DFT results

PBE0 run on Pb2SeTe in C2/m, #12, R-3m-type ordering finished: computed E_gap = 1.43 eV; vs experiment: PbSe0.5Te0.5 (alloy, Fm-3m): band gap = 0.3 eV (300 K, optical gap)
PBE run on O5SbTa in Pm, #6 finished: electron effective mass = 0.46 m_0
revTPSS run on L12 GeNi3 in Pm-3m, #221 (remark: doubtful) finished: density of states within about 0.2 eV of the Fermi energy = 0.480 states/eV per atom
PET-OMat-S (machine-learned potential) run on LiPb in Fd-3m, #227 finished: atomic volume = 25.7 Å³/atom; vs experiment: LiPb (R-3m): volume = 22.21 Å³/atom (diffraction)
Stillinger-Weber (force field) run on Cd3HgSe2Te2 in Pmm2, -2% biaxial strain in the (001) plane finished: atomic volume = 30.1 Å³/atom
rev-vdW-DF2 run on I2MoP2W in P-6m2, #187, cell parameters taken from WMoAs2I2 finished: density of states within about 0.2 eV of the Fermi energy = 0.945 states/eV per atom
PBE run on InAlTe2 in R-3m, -2.4% uniaxial strain along [11-20] finished: computed E_gap = 0.00 eV
PET-OMAD-S (machine-learned potential) run on GeSi2 in P3m1, -2.4% biaxial strain in the (11-20) plane finished: atomic volume = 20.1 Å³/atom
PET-OMat-S (machine-learned potential) run on WAl4 in Cm, +0.5% biaxial strain in the (010) plane finished: atomic volume = 16.2 Å³/atom
PET-OMAD-S (machine-learned potential) run on alpha-gallium oxide in R-3c, #167, -1% biaxial strain parallel to (0001) finished: atomic volume = 9.6 Å³/atom; vs experiment: unstrained Ga2O3 (C2/m): volume = 10.44 Å³/atom (273 K, diffraction)
r2SCAN+SOC run on tetragonal hafnium oxide finished: atomic volume = 11.1 Å³/atom; vs experiment: HfO2 (P21/c): volume = 11.53 Å³/atom (diffraction)
WC run on Pt2Si in Fm-3m finished: density of states within about 0.2 eV of the Fermi energy = 0.578 states/eV per atom, ⟨vF⟩ = 5.055 10⁵ m/s
PBEsol run on BiLi2NbO6 in R-3, #148 finished: density ρ = 6.104 g/cm³, mean nearest-neighbour distance = 1.970 angstrom, lattice parameter along the a axis = 5.209 angstrom, c lattice constant = 14.30 angstrom, average Bi-site bond length (6 nearest neighbors) = 2.106 angstrom
PBE+D3(BJ) run on hafnium ditelluride in P-3m1, #164, 4 GPa finished: lattice parameter along the a axis = 3.768 angstrom, c lattice constant = 6.339 angstrom, density ρ = 9.242 g/cm³, mean nearest-neighbour distance = 2.833 angstrom, minimum distance from Hf to its nearest neighbors = 2.833 angstrom, largest Hf–ligand distance in the first coordination shell = 2.833 angstrom; vs experiment: HfTe2 (hexagonal, P-3m1) at ambient pressure: a = 3.95, c = 6.66 Å
LDA run on In3Ga in Cmmm, at 2 GPa finished: lowest Γ-point phonon frequency excluding acoustic modes (imaginary reported as negative) = 23.09 cm⁻¹
r2SCAN run on potassium thioantimonate in I-43m, #217 finished: atomic volume = 29.1 Å³/atom; vs experiment: K3SbS4 (Cmc21): volume = 29.12 Å³/atom (diffraction)
PBE run on CdO4Sc2 in I-4, #82, 4 GPa (remark: doubtful) finished: hole conductivity effective mass (directional harmonic mean) = 3.260 m_0
r2SCAN run on HfNbO8Ti2 in Pmmm, #47, -1% biaxial strain parallel to (001) finished: largest O–ligand distance in the first coordination shell = 2.052 angstrom, strain perpendicular to the (001) plane = 0.467 %
PBE run on silicon-I finished: aggregate compressional wave velocity VP = 8.681 km s⁻¹, transverse sound velocity vt of the polycrystalline aggregate = 5.241 km s⁻¹, θD from elastic constants = 630.9 K; vs experiment: longitudinal speed of sound = 9.2 km/s, transverse speed of sound = 5.84 km/s (approximate, anisotropic), Debye temperature = 645 K (single crystal, 280 K)
PBE run on Hf2KO6Sc in Amm2, #38, 7.5 GPa finished: computed E_gap = 3.47 eV
PBEsol run on TiWAl6 in P4/mmm finished: formation energy per atom = -0.28 eV atom⁻¹
SevenNet-l3i5 (machine-learned potential) run on HfMo2N3 in P-3m1, #164 finished: VRH shear modulus G = 97.13 GPa, Young's modulus E in the Hill approximation = 266.0 GPa, energy difference ΔE with respect to the P-6m2 ordered configuration = 8.966 meV atom⁻¹, ν_VRH = 0.369, aggregate compressional wave velocity VP = 6.697 km s⁻¹, transverse sound velocity vt of the polycrystalline aggregate = 3.048 km s⁻¹
vdW-DF-cx run on NbTe4W in P-6m2, #187 (remark: doubtful: it includes the strain energy of another functional's geometry) finished: formation energy per atom = -0.23 eV atom⁻¹
PBEsol run on GeSi6Sn5 in P3m1, #156, -2% biaxial strain parallel to (0001) finished: atomic volume = 25.9 Å³/atom